compound  symmetry  case  method  remark  result  experiment
ScLaCrGa6  No. 216  -  r²SCAN  -  DOS within ~0.2 eV of EF 0.391 states/eV per atom; spin polarization ratio near the Fermi energy 7.08 %; maximum site-projected spin moment 2.825 Bohr magnetons  -
MgSb2O5  No. 63  -  PW91  -  average volume per atom 15.0 Å³/atom  -
Zn2PBr  -  atomically thin sheet, -0.75% uniaxial strain along a shortest lattice vector  r²SCAN+D3(BJ)  doubtful  VBM depth below vacuum 4.28 eV  -
LiC  No. 71  -2% biaxial strain in the (001) plane  GGA-PBE  -  frequency of the lowest Γ-point optical mode (negative values denote imaginary frequencies) 277.1 cm⁻¹  -
Li3SbO4  No. 139  +1.6% biaxial strain in the (001) plane  GGA-PBEsol  -  average volume per atom 9.3 Å³/atom  unstrained Li3SbO4 (P2/c): volume 9.49 Å³/atom (293 K, diffraction)
YScSi2O7  No. 5  +1% biaxial strain in the (001) plane  GGA-PBE  -  longest center-to-vertex distance in the Si coordination polyhedron 1.654 Å; εzz (z normal to the (001) plane) -1.035 %  -
ordered Cd1.5Zn1.5CTe  No. 35  -  PET-OMAD-S (machine-learned potential)  without LO-TO splitting  ω_max(Γ) 666 cm⁻¹  -
ZnGeO3  No. 161  on the lattice of ZnSnO3  TPSS  -  electron effective mass m* 0.13 m0  -
GaAlP2  P-4m2  -  GFN1-xTB (tight binding)  -  average volume per atom 22.0 Å³/atom  -
ordered CuBr0.5I0.5  No. 156  on the lattice of Cu2ClI  HSE03  -  calculated min. direct gap 2.025 eV  -
ordered W0.5Mo0.5N  No. 194  -  GGA-PBEsol  -  DOS within ~0.4 eV of EF 0.362 states/eV per atom; energy difference ΔE with respect to the P3m1 arrangement having 12% dissimilar-atom pairs -40.11 meV per atom  -
NiTa2O6  No. 136  spins ferromagnetic  LDA (VWN)  -  net spin moment 0.22 μB/atom  -
Nb2O5  No. 55  +1% uniaxial strain along [010], other dimensions held  r²SCAN  -  calculated min. direct gap 3.077 eV  unstrained Nb2O5 (orthorhombic, Pbam): band gap 3.5 eV
MgZnP2C2  Pmm2  -  GGA-PBEsol  doubtful  DOS within ~0.2 eV of EF 0.245 states/eV per atom  -
Fe2Co3Ni3  No. 47  -  EAM (force field)  -  average volume per atom 11.2 Å³/atom  -
ordered CdS0.8Se0.2  No. 8  -  r²SCAN  -  calculated energy gap 1.36 eV  -
ordered Sn0.75Ge0.25O  No. 12  +3% uniaxial strain along [001]  rev-vdW-DF2  -  electron effective mass m* 0.33 m0  -
KTiH3  Pm-3m  -  PET-OMat-S (machine-learned potential)  not the ground state  E_form -0.07 eV atom⁻¹  -
Mo9PtNiCu  No. 99  +0.8% biaxial strain in the (001) plane  GGA-PBEsol  -  εzz (z normal to the (001) plane) -1.211 %  -
Pb6SeTe5  C2/m  -  GGA-PBEsol  -  calculated energy gap 0.69 eV  -
ScInAlN3  No. 156  +1% biaxial strain in the (0001) plane, other dimensions held  r²SCANh  -  calculated min. direct gap 3.514 eV  -
YNbCoNi  No. 38  at 6 GPa  LDA  -  DOS within ~0.2 eV of EF 0.773 states/eV per atom; mean Fermi velocity ⟨vF⟩ 3.016 10⁵ m/s  -
ZnTe  F-43m  -  GW (G0W0@LDA)  -  calculated energy gap 1.74 eV  band gap 2.26 eV (bulk)
Fe13Sn3  No. 221  -  GGA-PBEsol  -  net spin moment 1.78 μB/atom  -
V2SiN  No. 123  -  GGA-PBEsol  not the ground state  calculated energy gap 0.00 eV  -
wurtzite Si0.5Ge0.5  -  -  GGA-PBEsol  -  B0 81 GPa  -
Li2BiSbO6  No. 146  -  PBE0  -  calculated min. direct gap 3.202 eV  -
BiAsTa2O4S4  -  atomically thin sheet  WC  -  calculated energy gap 2.21 eV  -
ordered CsCl0.5Br0.5  No. 123  -3% biaxial strain in the (001) plane  MACE-MPA-0 (machine-learned potential)  -  total energy per atom referenced to zero strain 8.330 meV per atom; average in-plane stress (tensile positive) -1.193 GPa  -
HfZr3O8  Pmm2  -  GGA-PBE  -  average volume per atom 11.5 Å³/atom  -
ordered Al0.75In0.25P  No. 215  +0.5% biaxial strain in the (001) plane  GGA-PBEsol  -  orientationally averaged effective hole mass (harmonic average) 0.351 m0; total energy per atom referenced to zero strain 0.366 meV per atom; average in-plane stress (tensile positive) 0.559 GPa  -
L11 NiCu  -  -  r²SCAN+rVV10  doubtful  net spin moment 0.12 μB/atom  -